DFT results

Crystal, Space group, Case, Functional, Remark, Result, measured
ZrTaNbSi6, P2, -, BLYP, -, volume per atom 16.2 Å³ per atom, -
SnBiO₂Br, #107, -, rev-vdW-DF2, without LO-TO splitting, highest Γ-point phonon frequency 412 1/cm, -
NiAs-type MgTe, P63/mmc, -, AFQMC, -, E_coh per atom 3.033 eV/atom, MgTe (phase not stated): cohesive energy = 571 kJ/mol (heats of formation)
H₂P₂ZrO₆, #164, -, rVV10, without LO-TO splitting, highest Γ-point phonon frequency 2457 1/cm, -
Ag4TiTe4, I-42m, -, HSE06, -, computed electronic band gap 1.59 eV, -
AlB₂As₃, #156, -, TASK, -, computed direct band gap 1.467 eV, -
CdHg₂Zn₂Se₅, #160, "(0001) plane strained biaxially by +3.6%, remaining dimensions unchanged", Stillinger-Weber (force field), without LO-TO splitting, highest Γ-point phonon frequency 294 1/cm, -
CuCN, #183, -, PBEsol+D3(BJ), -, volume per atom 13.5 Å³ per atom, -
Ag₂PbS₃, #36, constrained to the Ag₂GeS₃ lattice, AM05, -, D(E) averaged from about 0.4 eV below to about 0.4 eV above EF 0.623 states/eV per atom, -
InAl2GaP2Bi2, Amm2, -, PBEsol, -, aggregate compressional wave velocity VP 4.026 km/s; polycrystalline transverse sound velocity 2.164 km/s; Debye temperature ΘD from the average sound velocity 240.2 K, -
Cu2ZnSnS2Te2, Fmm2, -, r2SCAN, -, E_f -0.38 eV/atom, -
IrRu, #166, -, HSE06, -, D(E) averaged from about 0.2 eV below to about 0.2 eV above EF 0.721 states/eV per atom; mean Fermi velocity ⟨vF⟩ 8.399 10⁵ m/s, -
FeCo₂Pb, #225, constrained to the FeCo₂Ge lattice, LDA, -, D(E) averaged from about 0.2 eV below to about 0.2 eV above EF 1.629 states/eV per atom; mean Fermi velocity ⟨vF⟩ 1.760 10⁵ m/s; spin polarization P close to the Fermi level -72.38 %; maximum spin magnetic moment on a single atom 2.324 μ_B, -
BeZnCdTe₃, #9, -, r2SCAN, -, lowest q = 0 optical phonon frequency ν_opt (minus sign if imaginary) 42.18 1/cm, -
BaO₂, #205, -, DD-r2SCANH, -, computed direct band gap 5.711 eV, -
Ba2IrNi, R3m, -, optB88-vdW, doubtful: it includes the strain energy of another functional's geometry, E_f -0.16 eV/atom, -
Ir4Ni, R-3m, -, PBEsol, -, D(E) averaged from about 0.2 eV below to about 0.2 eV above EF 1.178 states/eV per atom; GH 205.5 GPa; VRH-averaged elastic modulus E 516.2 GPa; elastic stiffness constant C11 676.3 GPa; elastic stiffness constant C12 223.6 GPa; elastic stiffness constant C13 179.8 GPa, -
Sc₃PdGa₅, #189, -, PET-OMat-S (machine-learned potential), without LO-TO splitting, highest Γ-point phonon frequency 233 1/cm, -
SrCoF₆, #166, +1.5% [1-100] uniaxial strain, r2SCAN, -, unit-cell parameter c 6.854 Å; ρ 4.271 g/cc; ⟨dNN⟩ 1.944 Å; minimum distance from F to its nearest neighbors 1.845 Å; first-shell F bond distance (max.) 1.847 Å; mean transverse normal strain -0.491 %, -
ordered GaP₀.₈As₀.₂, #44, -, PET-OMat-S+D3(BJ) (machine-learned potential), -, Debye temperature ΘD from the average sound velocity 398.1 K, -
SnIn₂Se₂Te₂, #160, -, LDA, -, D(E) averaged from about 0.2 eV below to about 0.2 eV above EF 0.257 states/eV per atom, -
Y₃Fe₂Zn, #123, -, HISS, -, magnetic moment 0.92 Bohr magnetons per atom, -
Cs₃FBr₂, #164, -, rSCAN, doubtful: it includes the strain energy of another functional's geometry, E_f -2.28 eV/atom, -
Cu2InBS4, I-4, -, PBEsol, -, volume per atom 17.1 Å³ per atom, -
K3F2Br, Immm, -, r2SCAN+D3(BJ), -, volume per atom 24.6 Å³ per atom, -
SnGeSi₂O₈, #10, -, r2SCAN, -, E_f -2.30 eV/atom, -
VMoAs2, P-3m1, -, MACE-MPA-0 (machine-learned potential), without LO-TO splitting, highest Γ-point phonon frequency 273 1/cm, -
PtNiSi, #156, +3.6% [1-100] uniaxial strain, r2SCAN, -, resistivity ρ at 300 K 11.4 μΩ cm, "unstrained PtNiSi (P-62m): resistivity = 273 μΩ cm (polycrystal, 300 K, four-probe)"
Sr₂Au₃Ga, #25, -, r2SCAN, -, volume per atom 25.4 Å³ per atom, -
YHf2Al6, P6/mmm, -, MACE-MPA-0 (machine-learned potential), -, volume per atom 18.3 Å³ per atom, -
TaWS₃Te, #156, +1% [1-100] uniaxial strain, HSE06+D3(BJ), -, D(E) averaged from about 0.2 eV below to about 0.2 eV above EF 0.339 states/eV per atom; strain-induced change in total energy 1.262 meV/atom; applied uniaxial stress (σ > 0 for tension) 2.175 GPa, -
ZnHfO₃, #38, -, MACE-MPA-0 (machine-learned potential), without LO-TO splitting, highest Γ-point phonon frequency 731 1/cm, -